[PBE+D3] SnSiO4 (C2221): calculated widest gap near the Fermi level = 2.959 eV, calculated gap between filled and empty levels = 2.959 eV
[PBE0@PBE] Ga2Al5P2As5 (Cm, No. 8), neutral antisite P on the As sublattice (site 4 of 5), periodic cell with 42 atoms: calculated widest gap near the Fermi level = 2.514 eV, calculated gap between filled and empty levels = 2.514 eV
[AM05] CsBe2BO3F2 (R32, No. 155), substitutional Cl impurity at the O site, 1/12 substitution: calculated widest gap near the Fermi level = 5.853 eV, calculated gap between filled and empty levels = 0.046 eV [measured: undoped CsBe2BO3F2 (R32): optical gap = 8.23 eV (UV absorption edge)]
[HSE06@PBE] ordered K1.5Na1.5BS3 (P-1, No. 2), substitutional Se impurity at the S site (site 2 of 3), 1/12 substitution: calculated widest gap near the Fermi level = 3.670 eV, calculated gap between filled and empty levels = 3.670 eV
[GGA-PBEsol] NaOH (Pbcm), neutral Li interstitial, 24-atom cell: calculated widest gap near the Fermi level = 3.146 eV, calculated gap between filled and empty levels = 0.000 eV
[PBEsol0] ZnSiO3 (Imm2), N substituting for O (site 4 of 4), 5.56% N (remark: doubtful): calculated widest gap near the Fermi level = 3.078 eV
[SCAN] SnSi5 (C2/m, No. 12): calculated widest gap near the Fermi level = 0.319 eV, calculated gap between filled and empty levels = 0.319 eV
[PBE0] ordered In0.5Ga0.5Se0.5Te0.5 (P-6m2, No. 187), with -0.5% equibiaxial strain parallel to (0001) in the ordered crystal's frame: calculated widest gap near the Fermi level = 1.279 eV, calculated gap between filled and empty levels = 1.279 eV
[r²SCAN] ordered W0.5Mo0.5Te1.25S0.25Se0.5 (Cm, No. 8), substitutional As impurity at the Te site (site 4 of 5), 1/10 substitution: calculated widest gap near the Fermi level = 0.521 eV, calculated gap between filled and empty levels = 0.000 eV
[GGA-PBE] Al3As2Sb (P3m1, No. 156), neutral antisite Al on the As sublattice (site 4 of 4), periodic cell with 36 atoms: calculated widest gap near the Fermi level = 0.277 eV, calculated gap between filled and empty levels = 0.000 eV
[SCAN] K2TaNbO6 (Fm-3m), neutral Ta vacancy, 40-atom cell: calculated widest gap near the Fermi level = 1.315 eV, calculated gap between filled and empty levels = 0.000 eV [measured: undoped KTa0.5Nb0.5O3 (alloy): band gap = 3.6 eV]
[SCAN] Pb3Sn2SSe4 (R3m, No. 160): calculated widest gap near the Fermi level = 0.316 eV, calculated gap between filled and empty levels = 0.316 eV
[DFT-LDA] ordered Sn0.2Ge0.8S0.2Te0.8 (Cm, No. 8): calculated widest gap near the Fermi level = 0.439 eV, calculated gap between filled and empty levels = 0.439 eV
[GGA-PBE] ordered Mg0.5Zn0.5O (P3m1, No. 156), substitutional Cd impurity at the Mg site (site 1 of 2), 1/8 substitution: calculated widest gap near the Fermi level = 1.384 eV, calculated gap between filled and empty levels = 1.384 eV [measured: Mg0.5Zn0.5O (alloy): band gap = 4.5 eV (film)]
[HSE06@PBE] ordered Sn0.125Si0.875 (Amm2, No. 38): calculated widest gap near the Fermi level = 0.711 eV, calculated gap between filled and empty levels = 0.711 eV
[GGA-PBE] Sb2Te3, substitutional P impurity at the Te site (3-fold site) in a sheet, doped with 8.33% phosphorus: calculated widest gap near the Fermi level = 0.744 eV, calculated gap between filled and empty levels = 0.000 eV
[HSE06@PBE] GeSi2O6 (C2, No. 5): calculated widest gap near the Fermi level = 6.482 eV, calculated gap between filled and empty levels = 6.482 eV
[HSE06@PBE] WMoS2Se2 (P-6m2), neutral Mo-on-S antisite, 24-atom cell: calculated widest gap near the Fermi level = 0.765 eV, calculated gap between filled and empty levels = 0.765 eV, net spin moment of the cell = 2 μB, largest spin moment on one atom = 1.598 μB [measured: WMoS2Se2 (alloy, P63/mmc): optical gap = 1.74 eV (nanostructure, UV-Vis absorbance)]
[GGA-PBEsol] BaGa4Se7 (Pc, No. 7), substitutional I impurity at the Se site (site 7 of 7), 1/14 substitution: calculated widest gap near the Fermi level = 1.075 eV, calculated gap between filled and empty levels = 0.000 eV [measured: undoped BaGa4Se7 (Pc): band gap = 2.64 eV]
[r²SCAN] ordered Sn0.5Ge0.5S0.5Se0.5 (R3m, No. 160), neutral Sn monovacancy, periodic cell with 28 atoms: calculated widest gap near the Fermi level = 0.475 eV, calculated gap between filled and empty levels = 0.000 eV
[DFT-LDA] ordered CsCd0.5Hg0.5F3 (Fm-3m, No. 225): calculated widest gap near the Fermi level = 1.527 eV, calculated gap between filled and empty levels = 1.527 eV
[HSE06@PBE] willemite-II Si3N4, substitutional Ge impurity at the Si site, 1/12 substitution: calculated widest gap near the Fermi level = 5.278 eV, calculated gap between filled and empty levels = 5.278 eV [measured: undoped Si3N4 (amorphous): band gap = 5.0 eV (approximate value)]
[HSE] SrF2 (I4/mmm, No. 139), neutral Sr self-interstitial, 24-atom simulation cell, -2.25% equibiaxial strain parallel to (001): calculated widest gap near the Fermi level = 8.235 eV, calculated gap between filled and empty levels = 0.946 eV
[GGA-PBE] ordered Ge0.5Si2.5N4 (Pm, No. 6), substitutional S impurity at the N site (site 1 of 8), 1/24 substitution: calculated widest gap near the Fermi level = 3.691 eV, calculated gap between filled and empty levels = 0.000 eV